{"formula": "Y3NiZn3Ge2", "sg": "P-62m", "case": "temperature: 300", "xc": "PET-OMAD, anharmonic (SCPH), on a structure that the potential relaxed and DFT didn't", "lowest static phonon frequency in the supercell at 300 K (SCPH, machine-learned potential) [cm-1]": 65, "lowest cell-doubling ω_static (SCPH, 300 K, MLIP) [cm-1]": 68, "lattice anharmonicity σ for thermal plus zero-point displacements at 300 K by SCPH with a machine-learning force field": 0.19, "vibrational free energy at 300 K from SCPH with a machine-learned potential [meV/atom]": -27.6, "temperature above which the structure is dynamically stable by SCPH with a machine-learning interatomic potential [K]": 0.0, "σ^A (300 K, SCPH, MLIP, no zero-point motion)": 0.19}
{"formula": "Sn5Te6", "sg": "R-3m", "xc": "HSE06+D3", "density ρ [g/cc]": 6.85, "energy relative to competing phases [meV/atom]": 3}
{"formula": "Cu2InAlSe2S2", "sg": "P1", "case": "(100) surface plane", "xc": "DFT-r2SCAN", "surface energy per unit area [J m⁻²]": 0.47}
{"formula": "GdScO3", "sg": "Pnma", "xc": "DFT-r2SCAN", "enthalpy of formation [eV atom⁻¹]": -3.80}
{"formula": "Hg3(AsO4)2", "sg": "R-3m", "xc": "DFT-r2SCAN", "mean atomic volume [Å3/atom]": 12.7, "measured": "Hg3(AsO4)2 (P21/c): volume 14.58 Å³/atom (298 K, diffraction)"}
{"formula": "Ti8C4N", "sg": "R-3m", "xc": "DFT-r2SCAN", "modulus of elasticity in shear [GPa]": 120, "E-modulus [GPa]": 295}
{"formula": "Sb3TeS2", "sg": "P-3m1", "xc": "r²SCAN+rVV10", "incompressibility [GPa]": 35}
{"formula": "Be2Ge2Sb3P", "sg": "C2", "xc": "DFT-r2SCAN", "lattice thermal conductivity along the most conductive direction at 300 K (BTE, r2SCAN) [W/m·K]": 29.99}
{"formula": "Sc2Zr3N4", "sg": "R-3m", "xc": "DFT-r2SCAN", "mean atomic volume [Å3/atom]": 13.1}
{"formula": "Sr7Bi3O2", "sg": "I4/mmm", "xc": "r²SCAN, from the Fermi surface", "average plasma frequency ω_p [eV]": 1.94}
{"formula": "Au2HgIn2Sn", "sg": "R3m", "case": "(0001) surface plane", "xc": "DFT-r2SCAN", "surface energy per unit area [J m⁻²]": 0.53}
{"formula": "HfNiGa", "sg": "P-62m", "xc": "DFT-r2SCAN", "enthalpy of formation [eV atom⁻¹]": -0.67}
{"formula": "Sr2Ga", "sg": "Pnma", "case": "(100) surface plane", "xc": "r²SCAN+rVV10", "surface energy per unit area [J m⁻²]": 0.60}
{"formula": "PrTc4Si2", "sg": "Cmmm", "xc": "DFT-r2SCAN", "modulus of elasticity in shear [GPa]": 106, "E-modulus [GPa]": 263}
{"formula": "Ag2ZnSiO4", "sg": "Pc", "xc": "an optimally tuned hybrid (PBE-based)", "tuned short-range Hartree–Fock exchange fraction [%]": 42.4, "spread of the WF selected for tuning [Å²]": 0.72}
{"formula": "Zn3BeS4", "sg": "R3m", "xc": "strained cells' stresses (r²SCAN+rVV10)", "longitudinal modulus used as AMSET input [GPa]": 137}
{"formula": "double perovskite Ba2InSbO6", "xc": "DFT-r2SCAN", "mean atomic volume [Å3/atom]": 14.2}
{"formula": "niter (KNO3)", "xc": "r²SCANh", "remark": "without LO-TO splitting", "highest-frequency Γ mode without LO–TO splitting [cm-1]": 1513}
{"formula": "LiPd2In4", "sg": "P4/mmm", "xc": "phonons alone in r²SCAN, at 300 K", "electron MFP at 300 K (r²SCAN, incl. SOC correction if any) [nm]": 14.6, "r2SCAN electron-phonon resistivity at 300 K, SOC-corrected where applicable [μΩ-cm]": 7.60}
{"formula": "SnS2", "sg": "Fd-3m", "xc": "r²SCAN+rVV10", "modulus of elasticity in shear [GPa]": 31, "E-modulus [GPa]": 77}
{"formula": "In6WO12", "sg": "R-3", "case": "temperature: 300", "xc": "Boltzmann equation in the hybrid HSE06", "HSE06-BTE ⟨κ_l⟩ at 300 K [W/m·K]": 3.05, "smallest principal value of the HSE06 BTE lattice thermal conductivity tensor at 300 K [W/m·K]": 2.85, "κ_ph anisotropy ratio (max/min, 300 K, HSE06-BTE)": 1.21, "mean ratio of phonon linewidth to phonon frequency at 300 K from the Boltzmann equation with HSE06 force constants [%]": 4.65, "proportion of lattice thermal conductivity due to interband phonon tunnelling at 300 K (Boltzmann transport, HSE06) [%]": 23.69}
{"formula": "CsNaTe", "sg": "P4/nmm", "xc": "HSE06+D3", "calculated direct band gap [eV]": 3.22, "density ρ [g/cc]": 4.22, "energy relative to competing phases [meV/atom]": -51}
{"formula": "MAX-phase Nb2GeC", "xc": "DFT-r2SCAN", "enthalpy of formation [eV atom⁻¹]": -0.60}
{"formula": "Heusler Pd2MnGe", "sg": "Fm-3m", "xc": "DFT-r2SCAN", "intermediate principal plasma energy normalized to the largest": 1, "flat-surface solar absorptance [%]": 40, "luminous transmittance in daylight (10 nm film) [%]": 48, "−ε′/ε″ (633 nm)": 0.31, "reflectance R at λ = 633 nm [%]": 49, "difference in %R between polarizations (λ = 633 nm) [points]": 0}